{"compound": "NbV", "space_group": "Fd-3m", "method": "PBE", "ΔHf [eV/atom]": 0.08}
{"compound": "Ag₂Na₂KF₅", "space_group": "R3m", "method": "r2SCAN+U", "ΔHf [eV/atom]": -2.22}
{"compound": "RhSr₂", "space_group": "Fm3̄m", "method": "r²SCAN", "ΔHf [eV/atom]": -0.11}
{"compound": "ThAuIn", "space_group": "P63mc", "method": "r²SCAN", "ΔHf [eV/atom]": -0.70}
{"compound": "CuFe", "space_group": "P4/mmm", "expt.": "CuFe (alloy, Fm-3m): formation enthalpy = 25.99 kJ/mol (DSC heat of decomposition into Fe and Cu)", "method": "r²SCAN", "ΔHf [eV/atom]": 0.13}
{"compound": "AuNa₉", "space_group": "P6₃/m", "system": "NM calculation", "method": "r²SCAN", "ΔHf [eV/atom]": -0.01}
{"compound": "FeC₂N₂", "space_group": "C2/m", "method": "r²SCAN", "ΔHf [eV/atom]": 0.60}
{"compound": "HgLi₃", "space_group": "Fm3̄m", "method": "PBE", "ΔHf [eV/atom]": -0.29}
{"compound": "AgYbAs", "space_group": "P6̄2m", "method": "r²SCAN", "ΔHf [eV/atom]": -0.91}
{"compound": "BiAuCs₂", "space_group": "Cmcm", "method": "r²SCAN", "ΔHf [eV/atom]": -0.55}
{"compound": "VSrO₃Cl", "space_group": "Pnma", "method": "r²SCAN", "ΔHf [eV/atom]": -2.84}
{"compound": "FeCo5Si2", "space_group": "P4/mmm", "method": "r²SCAN", "ΔHf [eV/atom]": -0.33}
{"compound": "Sr(ClO4)2", "space_group": "C2/c", "expt.": "Sr(ClO4)2 (phase not stated): formation enthalpy = -772.8 kJ/mol (298 K)", "method": "r2SCAN+rVV10", "ΔHf [eV/atom]": -0.78}
{"compound": "MgCu₂S₂", "space_group": "P4₂/nmc", "method": "HSEsol", "ΔHf [eV/atom]": -0.76}
{"compound": "TbMnO4", "space_group": "I41/amd", "method": "r2SCAN+U", "ΔHf [eV/atom]": -2.55}
{"compound": "SrAs", "space_group": "P-62m", "method": "HSEsol", "ΔHf [eV/atom]": -1.23}
{"compound": "RbCsPoF₆", "space_group": "F4̄3m", "method": "r²SCAN", "ΔHf [eV/atom]": -2.65}
{"compound": "Ta5ReB4", "space_group": "P4/m", "method": "PBE", "ΔHf [eV/atom]": -0.69}
{"compound": "BaNiF5", "space_group": "P42/mmc", "method": "r2SCAN+U", "ΔHf [eV/atom]": -2.88}
{"compound": "Mn₂Na₃O₄", "space_group": "C2", "method": "r²SCAN", "ΔHf [eV/atom]": -1.76}
{"compound": "MnNiS₂", "space_group": "R3m", "method": "r2SCAN+rVV10", "ΔHf [eV/atom]": -0.71}
{"compound": "Li8SnSi", "space_group": "C2/m", "method": "r²SCAN", "ΔHf [eV/atom]": -0.30}
{"compound": "CuSnF6", "space_group": "P-1", "method": "PBE", "ΔHf [eV/atom]": -2.08}
{"compound": "Co₅Na₃O₁₀", "space_group": "Cm", "method": "r2SCAN+U", "ΔHf [eV/atom]": -1.35}
{"compound": "zinc diphosphide", "space_group": "Pna2₁", "expt.": "ZnP2 (tetragonal, P41212): formation enthalpy = -101.7 kJ/mol (298 K)", "method": "HSEsol", "ΔHf [eV/atom]": -0.31}
{"compound": "KMnRhS3", "space_group": "Cmcm", "method": "r²SCAN", "ΔHf [eV/atom]": -0.95}
{"compound": "ordered Mg₀.₅Zn₀.₅Te", "space_group": "Pmc2₁", "method": "HSEsol", "ΔHf [eV/atom]": -0.78}
{"compound": "VCa₂O₄", "space_group": "Fd3̄m", "method": "r²SCAN", "ΔHf [eV/atom]": -2.94}
{"compound": "potassium azide", "space_group": "P3₁21", "expt.": "KN3 (I4/mcm): formation enthalpy = -1.4 kJ/mol (298 K)", "method": "HSE06", "ΔHf [eV/atom]": -0.04}
{"compound": "hexagonal niobium disilicide", "expt.": "formation enthalpy = -138.1 kJ/mol, or -0.4771 eV/atom (hexagonal, 298 K)", "method": "r²SCAN", "ΔHf [eV/atom]": -0.53}
{"compound": "RaBaPbTeO6", "space_group": "R3", "method": "HSE06", "ΔHf [eV/atom]": -1.88}
{"compound": "AlMgCsF₆", "space_group": "Imma", "method": "r2SCAN0", "ΔHf [eV/atom]": -3.86}